Ba5Te4S [R-3m] by PBE -> average volume per atom 41.7 Å3/atom
SrCrAsF [P4/nmm] by r2SCAN -> maximum atomic magnetic moment μ_max 3.09 Bohr magnetons, net magnetization 0.00 T, unsigned degree of spin polarisation at EF 0.0 %
Li4Mg3GeAs2 [P3m1] by r2SCAN -> density ρ 2.93 g/cm^3, decomposition energy (negative if stable) 23 meV/atom, energy of cohesion 2.79 eV per atom
TlIrF6 [R-3m] by r2SCAN -> maximum atomic magnetic moment μ_max 0.90 Bohr magnetons, net magnetization 0.00 T, FM stabilisation energy against the most favourable competing order -5 meV per magnetic atom
Li3LaSb2 [P-3m1] by HSE06 under pressure (with r²SCAN's cells and pressures) -> derivative of the minimum direct HSE06 bandgap with respect to ln V 1.87 eV
RbScHf2O6 [P3m1] by HSE06 -> computed Eg^dir 5.33 eV
lutetium tantalate (LuTaO4) [Cmcm] by PBE -> formation enthalpy -3.09 eV per atom
Rb2NaAlP2 [Ibam] by r2SCAN -> average volume per atom 27.0 Å3/atom
lanthanum dialuminide (LaAl2) [I41/amd] by r2SCAN -> formation enthalpy -0.50 eV per atom; vs observed: LaAl2 (cubic, Fd-3m): formation enthalpy -151 kJ/mol, or -0.5217 eV/atom (298 K)
Cu3Au-type MnZn3 by r2SCAN -> density ρ 7.54 g/cm^3, decomposition energy (negative if stable) -23 meV/atom, energy of cohesion 2.01 eV per atom, electronic density of states at the Fermi level N(EF) 0.37 per eV per atom
YbAu4 [I4/m] by PBE -> density ρ 16.27 g/cm^3, decomposition energy (negative if stable) 9 meV/atom, energy of cohesion 3.27 eV per atom, electronic density of states at the Fermi level N(EF) 0.73 per eV per atom
Cs2SrPt2 [Ibam] by PBE -> average volume per atom 42.6 Å3/atom
NaLiFe2Cl6 [Pmn21] by HSE06 -> computed E_gap 3.79 eV
MgRh3B [Pm-3m] by r2SCAN -> average volume per atom 13.5 Å3/atom
K2PbNi2(CN)4 [Fmm2], spin-restricted by r2SCAN -> density ρ 3.67 g/cm^3, energy of cohesion 5.01 eV per atom
Ba2YGaPo5 [Cmc21] by r2SCAN -> density ρ 7.03 g/cm^3, energy of cohesion 3.73 eV per atom
tetragonal yttrium tantalate [I41/a] by r2SCAN -> formation enthalpy -3.55 eV per atom; vs observed: YTaO4 (M' monoclinic, P2/c): formation enthalpy -3.571 eV/atom (powder, 298 K, oxide melt solution calorimetry with literature oxide enthalpies)
Sr2MnTiO6 [P4/mmm] by r²SCAN+U -> density ρ 5.43 g/cm^3, decomposition energy (negative if stable) 10 meV/atom
Cs2KCrCl6 [Fm-3m] by r²SCAN+U -> formation enthalpy -1.99 eV per atom
CoNbF6 [P-1] by r²SCAN+U (remark: the magnetic order is undecided) -> maximum atomic magnetic moment μ_max 2.63 Bohr magnetons, net magnetization 0.21 T, FM stabilisation energy against the most favourable competing order 0.0 meV per magnetic atom
cubic potassium hexafluoromanganate by HSE06 -> computed E_gap 5.80 eV
molybdenum disilicide (MoSi2) [Cccm] by PBE -> density ρ 6.21 g/cm^3, decomposition energy (negative if stable) 23 meV/atom, energy of cohesion 5.61 eV per atom, electronic density of states at the Fermi level N(EF) 0.028 per eV per atom; vs observed: MoSi2 (tetragonal C11, I4/mmm): density 6.3 g/cm³ (directly measured)
LiBS2O8 [Pc] by r2SCAN -> formation enthalpy -1.77 eV per atom
Ba12Cr10O25(BO3)2 [P-6m2] by r²SCAN+U -> density ρ 5.57 g/cm^3, decomposition energy (negative if stable) 85 meV/atom, electronic density of states at the Fermi level N(EF) 0.21 per eV per atom